Simulation summary

| formula | symmetry | observed | theory | remark | result |
|---|---|---|---|---|---|
| orthorhombic GdVO₃ | - | - | PET-OMat-S (machine-learned potential) | not the ground state | Hill shear modulus 64.11 GPa; E_Hill 171.9 GPa; νH 0.341; speed of sound (longitudinal, polycrystalline) 6.098 km s⁻¹; transverse sound velocity vt of the polycrystalline aggregate 2.999 km s⁻¹; Debye temperature from elastic wave velocities 438.7 K |
| CdZnSiGeAs₄ | I4̄ | - | PET-OMat-S (machine-learned potential) | - | Hill shear modulus 32.02 GPa; E_Hill 81.03 GPa; stiffness matrix element C11 87.90 GPa; stiffness matrix element C12 42.25 GPa; stiffness matrix element C13 43.63 GPa; stiffness matrix element C33 83.43 GPa |
| B2NP | Pmn21 | - | DFT (PBEsol) | - | Hill shear modulus 204.4 GPa; E_Hill 472.3 GPa; νH 0.155; empirically estimated Vickers hardness 30.87 GPa; speed of sound (longitudinal, polycrystalline) 12.44 km s⁻¹ |
| ordered Zr₀.₆Ti₀.₄O | C2/m | - | MACE-MPA-0 (machine-learned potential) | - | Hill shear modulus 57.34 GPa; E_Hill 152.9 GPa; maximum phonon frequency at Γ (simulation cell) 425.6 cm⁻¹; alloy formation enthalpy from the C2/m parent compounds TiO and ZrO 15.62 meV atom⁻¹; νH 0.334; speed of sound (longitudinal, polycrystalline) 6.282 km s⁻¹ |
| Ti₃Ru₂Fe | P4/mmm | - | DFT (PBEsol) | - | Hill shear modulus 106.3 GPa; E_Hill 275.5 GPa; stiffness matrix element C11 429.4 GPa; stiffness matrix element C12 123.6 GPa; stiffness matrix element C13 120.9 GPa; stiffness matrix element C33 432.1 GPa |
| CsRb₂TaS₂Se₂ | Fmm2 | - | MACE-MPA-0 (machine-learned potential) | - | Hill shear modulus 5.99 GPa; E_Hill 15.79 GPa; maximum phonon frequency at Γ (simulation cell) 410.7 cm⁻¹; alloy formation enthalpy from the Fmm2 parent compounds Rb₃TaS₂Se₂ and Cs₃TaS₂Se₂ -3.840 meV atom⁻¹; νH 0.319; speed of sound (longitudinal, polycrystalline) 2.378 km s⁻¹ |
| ordered InSe₀.₇₅S₀.₂₅ | Pm | - | MACE-MPA-0+D3(BJ) (machine-learned potential) | - | Hill shear modulus 17.04 GPa; E_Hill 42.89 GPa; νH 0.258 |
| Ta₄Nb₄Mo | I4/mmm | - | PET-OMAD-S (machine-learned potential) | - | Hill shear modulus 33.10 GPa; E_Hill 93.18 GPa; stiffness matrix element C11 227.6 GPa; stiffness matrix element C12 137.7 GPa; stiffness matrix element C13 137.5 GPa; stiffness matrix element C33 231.5 GPa |
| TaNb₄Si₃ | I4/mcm | - | PET-OMat-S (machine-learned potential) | - | Hill shear modulus 96.72 GPa; E_Hill 247.2 GPa; stiffness matrix element C11 360.9 GPa; stiffness matrix element C12 116.2 GPa; stiffness matrix element C13 107.0 GPa; stiffness matrix element C33 295.8 GPa |
| Al₃GaNPAs₂ | Cm | - | PET-MAD-S 1.6 (machine-learned potential) | - | Hill shear modulus 55.42 GPa; E_Hill 138.6 GPa; alloy formation enthalpy from the I4̄2m parent compounds Ga₄NPAs₂ and Al₄NPAs₂ -1.975 meV atom⁻¹; νH 0.251; empirically estimated Vickers hardness 8.369 GPa; speed of sound (longitudinal, polycrystalline) 6.554 km s⁻¹ |
| cubic double perovskite Sr₂NiMoO₆ | - | Sr2NiMoO6 (I4/m): ordered moment 1.92 μB (for Ni, 2 K, neutron powder diffraction) | DFT (PBEsol) | - | Hill shear modulus 77.35 GPa; E_Hill 199.7 GPa; stiffness matrix element C11 261.2 GPa; stiffness matrix element C12 107.8 GPa; stiffness matrix element C44 77.80 GPa; highest spin magnetic moment among all atomic sites 1.554 Bohr magnetons |
| TiSiC₂ | P4̄m2 | - | AM05 | - | Hill shear modulus 56.28 GPa; E_Hill 153.6 GPa; stiffness matrix element C11 358.5 GPa; stiffness matrix element C12 67.48 GPa |